Computed values

compound, symmetry, case, theory, formation energy [eV/atom], expt.
NbAu, "P4/nmm, tetragonal", -, r²SCAN, -0.12, -
Ba7LuCu24O32, Fmmm, -, r2SCAN+U, -1.37, -
ZnNiTe3O8, "C2, monoclinic", -, HSE06, -1.16, -
YThIr2, "Fm-3m, cubic", -, r²SCAN, -0.83, -
AgIn2SbTe2, "Cm, monoclinic", ISPIN = 1, r2SCAN+rVV10, -0.27, -
ordered GaSb0.25As0.75, "P-43m, cubic", -, r2SCAN+rVV10, -0.35, -
Zr2TiO6, "P42/mnm, tetragonal", -, r²SCAN, -3.54, -
LaTaO4 (lanthanum orthotantalate), "Pbcm, orthorhombic", -, r²SCAN, -3.50, -
ZnAlON, "Pmc21, orthorhombic", -, r2SCANh, -1.72, -
Ba3GaN3, "P63/m, hexagonal", -, r2SCAN+rVV10, -0.76, -
SrBiMnFeO6, R3, -, HSE06, -1.85, -
β-NaVO3, Pnma, -, r²SCAN, -2.49, NaVO3 (C2/c): formation enthalpy -1151 kJ/mol (298 K)
NbVSi4, "P2, monoclinic", -, r²SCAN, -0.47, -
Sc4HfN4, "R-3m, rhombohedral", -, r2SCAN+rVV10, -1.98, -
HgZnGeS4, I-4, -, r²SCAN, -0.51, -
Hf14ZrReO32, "P1, triclinic", -, r²SCAN, -3.62, -
CuHg2InS4, Pmn21, -, r²SCAN, -0.42, -
Ca2PF, "Pmmn, orthorhombic", -, r²SCAN, -2.41, -
Rb2TeSe4, C2/m, -, r²SCAN, -0.74, -
CdGeTeO6, "P312, trigonal", -, r2SCAN+rVV10, -1.51, -
CoNi2Bi2S2, "C2/m, monoclinic", -, r²SCAN, -0.26, -
rutile GeO2, P42/mnm, -, HSE06, -1.70, formation enthalpy -580.1 kJ/mol (298.15 K)
Ge3Se2S, C2/m, -, r²SCAN, -0.13, -
NiIr2, "I4/mmm, tetragonal", -, r²SCAN, 0.04, -